Computed values

compound & space group & case & theory & remark & volume [Å³ per atom] & measured \\
\hline
Sn₃S₂Se₄ & P3̄m1, no. 164 & P3̄m1-ordered, unlike-pair fraction 33% & rev-vdW-DF2 & - & 25.2 & - \\
C₁₂H₁₂N₂Te₂ & P1̄, no. 2 & - & r2SCAN+D3(BJ)-ATM & - & 11.4 & volume 11.63 Å³/atom (93 K, diffraction) \\
Rh-Fe compound Rh₅Fe & P4/mmm, no. 123 & - & SevenNet-0 (machine-learned potential) & - & 13.9 & - \\
Rh-Cd compound Rh₇Cd & Fm3̄m, no. 225 & - & WC & - & 14.2 & - \\
potassium copper antimonide (K₅CuSb₂) & R3̄m, no. 166 & - & PET-OMat-S (machine-learned potential) & - & 36.8 & - \\
gold antimonide (AuSb₄) & I4₁/a, no. 88 & - & PBEsol & doubtful: it relaxed to a cell whose proportions differ from the given one's by over 8% & 26.0 & - \\
C₄H₆N₆O₃ & C2/c, no. 15 & - & r2SCAN+rVV10 & - & 9.2 & volume 9.76 Å³/atom (100 K, diffraction) \\
Bi₂O₂Te & I4/mmm, no. 139 & - & SevenNet-0 (machine-learned potential) & - & 20.8 & - \\
Fe-Pd-Ni compound Fe₄Pd₄Ni & I4/mmm, no. 139 & - & MACE-MPA-0 (machine-learned potential) & - & 13.7 & - \\
rhenium gallium carbide (Re₂GaC) & P6₃/mmc, no. 194 & - & MS0 & - & 12.3 & - \\
CdCu₂Sr₂O₂Se₂ & I4/mmm, no. 139 & - & GAM & - & 19.9 & - \\
MnRbC₃N₃ & Fm3̄m, no. 225 & - & PBEsol & - & 15.3 & MnRbC3N3 (P21/c): volume 17.48 Å³/atom (293 K, diffraction) \\
Mg2PbSnSe4 & P2/m & - & PBEsol & - & 24.0 & - \\
Al8As3Sb5 & R3m & R3m order with 12% unlike pairs & r2SCAN & - & 27.0 & - \\
CO₂ & P4₂/mnm, no. 136 & at 1 GPa & rVV10 & - & 12.9 & CO2 (Pa-3) at ambient pressure: volume 14.82 Å³/atom (150 K, diffraction) \\
scandium antimonide (ScSb) & P6₃/mmc, no. 194 & - & PBEsol & - & 25.1 & ScSb (Fm-3m): volume 25.05 Å³/atom (diffraction) \\